| crystal | space group | case | theory | remark | result | observed |
|---|---|---|---|---|---|---|
| BeCdSe2 | I-42d, no. 122 | V_{Be}⁰ center, 32-atom host supercell | PBEsol | doubtful | total spin magnetic moment of the cell 0.000 μ_B | - |
| SrCaB4C4 | I422 | - | GW (G0W0 from HSE06) | - | calculated electronic band gap 1.21 eV | - |
| ZrRh2 | Pnma, no. 62 | - | r²SCAN-L | doubtful: it includes the strain energy of another functional's geometry | E_form -0.72 eV per atom | - |
| Ti3Cu | Pm-3n, no. 223 | C_{i}⁰ center, 32-atom host supercell, Ti-rich regime | MACE-MPA-0 (machine-learned potential) | - | formation energy E_f 0.19 eV | - |
| Mg7ReP4N12 | P1, no. 1 | dopants close together | TM | - | calculated occupied-unoccupied gap 0.505 eV | - |
| beta-B3Si | - | - | AM05 | - | calculated max. energy gap near E_F 1.349 eV; calculated occupied-unoccupied gap 1.349 eV | band gap 2.0 eV (diffuse reflectance) |
| SrPtZn | P-62m, no. 189 | (10-10) face, 12.5-Å-thick slab | LDA | doubtful: it includes the strain energy of another functional's geometry | surface energy γ 0.97 J/m^2 | - |
| Rb3MgH5 | I4/mcm, no. 140 | - | HSE06 | - | calculated max. energy gap near E_F 4.045 eV; calculated occupied-unoccupied gap 4.045 eV | - |
| KCuSe | P6_3/mmc, no. 194 | (11-20) face, 6.2-Å-thick slab | r2SCAN | - | calculated minimum vertical band gap 1.989 eV | - |
| Ag3AsS4 | Pmn2_1, no. 31 | Nb_{Ag} center (site 2 of 2), on 1 of 12 sublattice sites | PBEsol | - | substitution energy -1.71 eV | - |
| K2Pd2CoS4 | Fmmm, no. 69 | - | HSE06 | doubtful: it includes the strain energy of another functional's geometry | E_form -0.89 eV per atom | - |
| PdGeS3 | Cmc2_1, no. 36 | 2D sheet, 3L | HLE16 | doubtful: the cell may not be fully relaxed | ionization energy 7.24 eV | - |
| Cu3Au-type VPt3 | - | Ir_{Pt} center, on 1 of 24 sublattice sites | r2SCAN | doubtful | average DOS within approximately ±0.4 eV of the Fermi level 0.884 states/eV per atom; spin polarization near the Fermi level 55.62 %; total spin magnetic moment of the cell 10.44 μ_B; highest spin moment of any atom 1.767 μ_B | - |
| Ba2UMnS6 | Fm-3m | - | optB88-vdW+U | - | net magnetization 0.50 μB per atom | - |
| In2Al2PSb3 | P1, no. 1 | Te_{Sb} center (site 1 of 3), on 1 of 12 sublattice sites | HSE06 | - | calculated max. energy gap near E_F 0.704 eV; calculated occupied-unoccupied gap 0.000 eV | - |
| 4H-Ag | P6_3/mmc, no. 194 | (10-11) face, 11.4-Å-thick slab | SCC-DFTB (tight binding) | - | average DOS within approximately ±0.2 eV of the Fermi level 0.342 states/eV per atom | - |